crystal, space group, system, experiment, method, remark, result
tetragonal CoNi2Cu2, I4/mmm, -, -, EAM (force field), without LO-TO splitting, top zone-centre optical mode 292 cm-1
monoclinic Pt2GeSi(001) slab, P21/c, 7.3 Å film, -, LDA, -, work function 5.06 eV
C, Fd-3m, "(110) surface, 16.4 Å film, hydrogen-capped", -, PET-OMAD-S (machine-learned potential), -, surface energy referenced to the bulk and molecular H2 -0.866 J/m^2
AlSb, -, "neutral Al-on-Sb antisite in a sheet, 36-atom cell", -, PBEsol, -, N(E) within ~0.4 eV of E_F 0.497 states/eV per atom
PdNi2, C2/c, "(001) surface, 6.3 Å film", -, PBEsol, -, surface energy 1.95 J/m^2
rhombohedral CdCl2, R-3m, -, volume 24.94 Å³/atom (diffraction), PET-OMat-S+D3(BJ) (machine-learned potential), -, atomic volume 25.2 A^3/atom
tetragonal RbZn4As3, P4/mmm, "neutral missing Zn atom, 32-atom cell", -, r²SCAN, -, mean outward relaxation of the nearest neighbours around the defect -0.022 Å; maximum atomic displacement in the host lattice 0.195 Å
monoclinic Ga2PAs, Cm, -, -, PBE, -, lattice constant a 13.18 Å; b-axis lattice constant 3.977 Å; unit-cell parameter c 6.889 Å; conventional-cell β 100.0 °
α-TiCl3, -, "two-dimensional (2D) nanosheet, 2 layers", -, r2SCAN+D3(BJ), -, VBM depth below vacuum 5.62 eV
rhombohedral Sb2Te3, R-3m, "two-dimensional (2D) nanosheet, 1 layer", -, PBE+D3(BJ), -, nearest-neighbor distance averaged over all atoms 3.023 Å; separation of the outermost nuclei along the surface normal 7.406 Å; lattice constant a 4.234 Å
monoclinic AlPb, C2/m, -, -, PBEsol, -, minimum nearest-neighbour distance 2.798 Å
Cs2SnI6, Fm-3m, -, -, LDA, -, enthalpy of formation -1.31 eV/atom
RuIrNiCu, Pmm2, "(110) surface, 4.4 Å film", -, PBE, -, nearest-neighbor distance averaged over all atoms 2.530 Å; film thickness (nucleus to nucleus) 2.334 Å; minimum nearest-neighbour distance 2.491 Å
wurtzite ZnS, -, -, volume 19.81 Å³/atom (diffraction), LDA, -, atomic volume 18.7 A^3/atom
hexagonal Rh3CuPd2, P-62m, -, -, PET-OMat-S (machine-learned potential), -, enthalpy of formation 0.09 eV/atom
alpha-LiAlO2, R-3m, "neutral Al vacancy, 28-atom cell", -, r2SCAN+D4, -, total spin magnetic moment of the cell 3 μB; largest local magnetic moment (spin contribution) 0.369 μB